Computed values

| crystal | space group | system | theory | volume [Å³ per atom] | measured |
|---|---|---|---|---|---|
| BaCa15S16 | Im-3m | - | DFT-r2SCAN | 23.8 | - |
| Ga27As26Te | F-43m, no. 216 | - | DFT-r2SCAN | 23.1 | - |
| Heusler LiRhGa2 | - | - | r2SCAN+rVV10 | 13.4 | volume = 13.55 Å³/atom (diffraction) |
| Heusler LiNi2Ge | Fm-3m, no. 225 | - | DFT-r2SCAN | 11.1 | - |
| Zr2Ir2Zn | Immm, no. 71 | - | DFT-r2SCAN | 17.9 | - |
| YCu31 | Pm-3m, no. 221 | spin-restricted | DFT-r2SCAN | 11.9 | - |
| Si31Bi | I-43m, no. 217 | - | DFT-r2SCAN | 20.6 | - |
| Cu26Pb | Fm-3m, no. 225 | - | DFT-r2SCAN | 12.0 | - |
| Zr2ON2 | C2/m | - | DFT-r2SCAN | 12.2 | - |
| La2SbTe | P4/mmm, no. 123 | - | r2SCAN+rVV10 | 34.2 | - |
| LiSc2Ru | Fm-3m | - | DFT-r2SCAN | 17.3 | - |
| FeGa3 | P42/mnm | - | DFT-r2SCAN | 15.4 | volume = 16.07 Å³/atom (diffraction) |